DFT results

PBEsol+D3 gives ZnCd₂S₂Se(1 0 0) surface [I4̄m2] (8.1 Å film) an E_vac − E_VBM of 5.78 eV. DFT-PBEsol predicts that SnPb₃ [C2/m] has a DOS within ~0.4 eV of E_F of 0.517 states/eV per atom. r2SCAN+rVV10 predicts that a two-dimensional (2D) nanosheet of FeS [P4/nmm] (5 layers) (remark: doubtful) has a cleavage energy E_cl of 0.45 J m-2. PBE+D3(BJ) gives a two-dimensional (2D) nanosheet of ordered TiSnS₃.₅Se₀.₅ [Cm] (2 layers) a cleavage energy E_cl of 0.42 J m-2. DFT-r2SCAN predicts that the (10-10) surface of Mg2CdZn3O6 [P31m] (9.9 Å film) has an electron affinity (EA) of 3.87 eV. MACE-MPA-0 (machine-learned potential) gives ordered LiZnAs₀.₇₅P₀.₂₅ [P4̄3m] a polycrystalline shear modulus in the Voigt-Reuss-Hill approximation of 35.70 GPa, a VRH Young's modulus of 90.12 GPa, a frequency of the highest optical mode at Γ in the computed cell of 333.9 cm-1, an energy relative to the composition-weighted average of LiZnP and LiZnAs in their F4̄3m forms of 1.286 meV atom⁻¹, a Poisson's ratio (Hill) of 0.262 and an aggregate compressional wave velocity V_P of 5.045 km/s. SevenNet-l3i5+D3(BJ) (machine-learned potential) predicts that a neutral H interstitial in LaGaSc2O6 [R3] (40-atom cell, from the pure elements) has a formation energy E_f of 1.02 eV. DFT-r2SCAN predicts that the (010) surface of Sn2Ge4Se3Te3 [Cm] (12.5 Å film) has an E_vac − E_VBM of 4.66 eV. In experiments on undoped Sn3N4 (Fd-3m), the band gap is 1.6 eV (powder, soft X-ray absorption and emission spectroscopy). HSEsol predicts that the point defect Ge_{N} (site 2 of 2) in β-Sn₃N₄ (1 in 16) has a calculated largest gap near E_F of 0.543 eV and a calculated HOMO-LUMO energy gap ΔE_HL of 0.000 eV. r2SCAN+rVV10 gives a sheet of WMoTe4 [Cm] (3 layers) (remark: doubtful) an electron affinity (EA) of 3.95 eV. DFT-PBE predicts that WTi₃CN(0 1 0) surface [Imm2] (8.6 Å film) has a vacuum work function of 3.71 eV. DFT (LDA) predicts that Ta₂Zr [I4/mmm] has a DOS within ~0.2 eV of E_F of 1.303 states/eV per atom and an average Fermi velocity of 3.638 10⁵ m/s. DFT (LDA) gives a two-dimensional (2D) nanosheet of ordered InSe₀.₅S₀.₅ [P3̄m1] (3 layers) (remark: doubtful) an E_vac − E_VBM of 5.65 eV. PET-MAD-S 1.6 (machine-learned potential) gives ordered In₀.₅Ga₀.₅As₀.₇₅Sb₀.₂₅(112̄0) surface [R3m] (10.6 Å film) a γ_surf of 0.55 J m-2. DFT-PBEsol gives the point defect Cd_{Li} in LiKTe [P4/nmm] (under +1.5% of biaxial strain in the (001) plane, 1 in 8) an a of 4.849 Å, a lattice parameter c of 7.695 Å, an average bond length at the dopant site (4 nearest neighbors) of 3.005 Å and a change in cell volume per atom of 1.909 %. CHGNet 0.3.0 (machine-learned potential) predicts that Rh₂NdSi₂(1 0 0) surface [I4/mmm] (4.0 Å film) has a γ_surf of 1.03 J m-2. PET-OMat-S (machine-learned potential) gives AgCuMg [Imma] a bulk elastic modulus of 78 GPa. MACE-MPA-0 (machine-learned potential) gives Ba2SrZr2SnO9 [Cmmm] a polycrystalline shear modulus in the Voigt-Reuss-Hill approximation of 72.30 GPa, a VRH Young's modulus of 185.8 GPa, a frequency of the highest optical mode at Γ in the computed cell of 721.8 cm-1, a Poisson's ratio (Hill) of 0.285, an aggregate compressional wave velocity V_P of 6.333 km/s and a polycrystalline transverse sound velocity of 3.474 km/s. DFT-r2SCAN predicts that Zr₃N₂ [R3̄c] has a DOS within ~0.4 eV of E_F of 0.434 states/eV per atom. PBE+D3(BJ) predicts that a two-dimensional (2D) nanosheet of ordered In₀.₅Ga₀.₅Se₀.₅Te₀.₅ [P3m1] (3 layers) has a mean distance to the closest neighbouring atom of 2.641 Å, a z_max − z_min of the atomic positions of 21.98 Å and an average spacing between adjacent layers of 8.372 Å. DFT-r2SCAN predicts that the point defect S_{I} in Al₂La₂I [P6₃/mmc] (12.5% S) has an a of 4.396 Å, a lattice parameter c of 17.52 Å, an average bond length at the dopant site (6 nearest neighbors) of 3.199 Å and a change in cell volume per atom of -1.638 %. DFT-PBEsol predicts that Nb₂Al(112̄0) surface [P6₃/mmc] (4.6 Å film) has a γ_surf of 2.07 J m-2. DFT-r2SCAN predicts that CoVSi(1 1 0) surface [F4̄3m] (11.4 Å film) (remark: doubtful: the gap is so narrow that the bands may be crossed or inverted) has a calculated band-gap energy of 0.05 eV. DFT-PBEsol gives the (110) surface of AlSb [F-43m] (6.5 Å film) a mean distance to the closest neighbouring atom of 2.662 Å, a film thickness (nucleus to nucleus) of 4.881 Å and a separation of the closest pair of atoms of 2.654 Å.